CdHgTe2 (#14); LDA; computed smallest direct gap 0.702 eV
Pb2SeTe (R3m), (11-20) surface, 6.5 Å film; SOGGA; computed smallest direct gap 0.983 eV; vs experiment: bulk PbSe0.5Te0.5 (alloy, Fm-3m): band gap = 0.3 eV (300 K, optical gap)
MgCdSe2 (#166), (11-20) face, 3.9 Å thick; r²SCAN; computed smallest direct gap 1.680 eV
sodium carbodiimide (#12), (100) face, 9.5 Å thick; SOGGA; computed smallest direct gap 2.555 eV